BiSb (P2/c), (001) slab, d_slab = 6.4 Å by GGA-PBEsol => surface energy 0.28 J/m2
NbTaC₂ (P4/mmm), (110) slab, d_slab = 8.9 Å by optB88-vdW => density of states within about 0.2 eV of the Fermi level 0.422 states/eV per atom
PtSnS₂Se₂ (Pm), 2D form, number of layers: 1 by PBE+D3(BJ) (remark: doubtful) => electron affinity 4.96 eV
VMoS₃Te (P3m1), neutral S_Mo defect, vs. pure elements, 24 atoms/cell by GGA-PBE (remark: doubtful: it includes the strain energy of another functional's geometry) => formation energy 4.13 eV
TaC (F4̄3m) by r²SCAN => formation energy -0.25 eV/atom; vs experiment: TaC (rock-salt, Fm-3m): formation enthalpy = -144.8 kJ/mol (298 K)
LaSi₂NbO₈ (I4̄m2) by GGA-PBEsol => lattice constant a 6.889 Å, lattice constant c 5.991 Å, density 4.858 g/cm³, mean distance to the nearest neighbour 1.751 Å, shortest distance between two atoms 1.642 Å
CdCl2-type MnCl₂, 2D form, 2 layers thick by DFT-LDA (remark: not the ground state) => largest spin moment on one atom 4.325 μB
VPtSi (F-43m), (110) surface, 6.1 Å film by GGA-PBEsol => density of states within about 0.2 eV of the Fermi level 0.843 states/eV per atom, spin polarisation near the Fermi level 3.72 %, largest spin moment on one atom 1.222 μB
ZnCdTe₂ (P3m1), Mn_Zn defect, biaxial ε∥ = +2% on (0001), 25% Mn by GGA-PBE => theoretical widest gap near the Fermi level 0.618 eV, theoretical gap between filled and empty levels 0.618 eV
wolframite-type TaScO₄ by WC => theoretical smallest direct gap 4.178 eV
InScN₂, thin film exposing the (112̄0) face, approximately 8 Å thick, {110} in cubic notation, with antimony replacing the outermost nitrogen by GGA-PBEsol => work function 4.19 eV
YScTa2O8 (P2) by r²SCAN+D3(BJ)-ATM (remark: doubtful) => mean electron effective mass 1.79 m_e
WNa₇ (Pm3̄) by GGA-PBE (remark: doubtful) => density of states within about 0.4 eV of the Fermi level 1.218 states/eV per atom
Na₅KSb₂ (P3m1) by r²SCAN => hole mass (harmonic mean over directions) 0.747 m_e, energy of mixing from Na3Sb and K3Sb in the P63/mmc structure 9.307 meV/atom
YSc2N3 (C2/m), (010) surface, 9.9 Å film by RPBE => theoretical band gap 0.64 eV
Ti₂FeS₄ (C2/m) by DFT-LDA => shortest distance between two atoms 2.231 Å
hexagonal NiCsF₃ (P6₃/mmc), neutral V_Cs defect, periodic cell with 30 atoms by GGA-PBEsol (remark: doubtful) => theoretical widest gap near the Fermi level 1.191 eV, theoretical gap between filled and empty levels 0.000 eV
cubic K2SiF6 (Fm-3m), (110) surface, 11.7 Å film by HSE06@PBE => theoretical smallest direct gap 8.855 eV; vs experiment: bulk K2SiF6 (Fm-3m): optical gap = 9.6 eV (powder, 7.3 K, exciton peak in synchrotron VUV luminescence excitation spectrum)
BiNa₃ (Fm3̄m), neutral V_Bi defect, periodic cell with 32 atoms by DFT-LDA (remark: doubtful) => net spin moment of the cell 0.000 μB, largest spin moment on one atom 0.000 μB
Ga₂Al₂Sr (I4/mmm) by GGA-PBE (remark: doubtful) => energy of mixing from SrAl4 and SrGa4 in the I4/mmm structure -32.18 meV/atom
Zr₂Hf₂S₅Se₃ (Cm), 2D form, number of layers: 1 by PET-OMAD-S+D3(BJ) (machine-learned potential) => formation energy -1.40 eV/atom
HgMgTe2 (R3m), (11-20) surface, 6.9 Å film by GGA-PBEsol => surface energy 0.29 J/m2
Si, (111) slab, film thickness: 9.4 Å, termination: H by GGA-PBE => electron affinity 3.69 eV
Ta₂W (Fmmm), (010) slab, d_slab = 9.2 Å by GGA-PBEsol => mean distance to the nearest neighbour 2.730 Å, distance between the film's outermost nuclei 6.869 Å, shortest distance between two atoms 2.701 Å
Cu, Ag_Cu defect, 1 out of 27 by GGA-PBE (remark: doubtful: it includes the strain energy of another functional's geometry) => substitution energy 0.52 eV
Mg2GaAl3O8 (P1), Ge substituting for Al (site 3 of 3), 1 in 6 by HSE (remark: doubtful) => net spin moment of the cell 0.500 μB, largest spin moment on one atom 0.183 μB
SnCa (Cmcm), (010) slab, d_slab = 22.6 Å by DFT-LDA => surface energy 0.50 J/m2
Ga2Al2SiO8 (C2/m) by SevenNet-0 (machine-learned potential) => formation energy -2.50 eV/atom
Sn₂PbSSe₂ (P3̄m1), neutral Cuᵢ defect, vs. pure elements, 24 atoms/cell by PET-OMat-S (machine-learned potential) => formation energy 1.02 eV
Ni2MnGa (I4/mmm), (100) surface, 3.7 Å film by GGA-PBEsol => density of states within about 0.2 eV of the Fermi level 0.586 states/eV per atom, spin polarisation near the Fermi level -7.42 %, largest spin moment on one atom 3.682 μB
SnZrS₄ (P2/m) by r²SCAN+rVV10 (remark: doubtful: it includes the strain energy of another functional's geometry) => formation energy -1.16 eV/atom
elpasolite AlNaK₂F₆, neutral V_K defect, periodic cell with 40 atoms by r²SCAN => net spin moment of the cell 1 μB, largest spin moment on one atom 0.040 μB